crystal  space group  case  method  remark  result  experiment
Co4Ga3Sn  P4/mmm, #123  -  PBEsol+DMFT  -  largest lasting moment of a d shell in the paramagnet 0.232 μB; largest instantaneous moment of a d shell 1.373 μB; mass enhancement of the quasiparticles 1.485  -
H6Rb2Si  Fm-3m, #225  -  PBEsol  -  hole mass (harmonic mean over directions) 1.270 m_e  -
Au2Cu2HfIn2Ti  I-4, #82  -  PBEsol  -  formation energy -0.15 eV per atom  -
CO2  R-3c, #167  at 0.5 GPa  HSE06+D3  -  volume 14.3 Å³ per atom  CO2 (Pa-3) at ambient pressure: volume = 14.82 Å³/atom (150 K, diffraction)
Ta3SBr7  Cm  -  HSE12  -  onset of strong absorption (10 per μm) 1.986 eV; reflectance at 589 nm 25.55 %; refractive index at 589 nm 2.765; extinction coefficient at 589 nm 0.826; refractive index at 193 nm 2.302; extinction coefficient at 193 nm 0.801  -
FeNb2O9Sr3  P-3m1, #164  -  PET-OMat-S (machine-learned potential)  -  volume 13.2 Å³ per atom  -
Li3RhH6  C2/m  -  PBEsol  -  formation energy -0.44 eV per atom  -
AsBiCo2S2  P2_1, #4  -  PBEsol  -  formation energy -0.39 eV per atom  -
ordered ZrS0.8Se1.2  P3m1, #156  -  r2SCAN+D3(BJ)  -  hole mass (harmonic mean over directions) 0.295 m_e  -
Tl2TiFCl4  P4/mmm  -  HSE06  -  computed band gap 2.31 eV  -
BiMn2Sb3  Fmm2, #42  -  MACE-MPA-0 (machine-learned potential)  -  formation energy 0.10 eV per atom  -
SrPbO3  Imma  -  HSEsol  -  computed smallest direct gap 1.201 eV  SrPbO3 (Pnma): band gap = 1.76 eV (optical)
Ti2TaNbRu2Al10  I4/mmm  -  PBEsol  -  formation energy -0.31 eV per atom  -
Al4BaO7  C2/c, #15  -  MACE-MPA-0 (machine-learned potential)  without LO-TO splitting  highest zone-center phonon 941 cm⁻¹  -
gamma′-AlNi3  -  -  PBEsol  -  lattice constant a 3.519 Å; density 7.737 g/cm³; mean distance to the nearest neighbour 2.488 Å; shortest distance from Al to its first shell of neighbours 2.488 Å; longest distance from Al to its first shell of neighbours 2.488 Å  a = 3.561 Å (L1_2), density = 7.5 g/cm³
LuMg3N3O3Y2  C2/m, #12  -  AM05  doubtful: it includes the strain energy of another functional's geometry  formation energy -2.23 eV per atom  -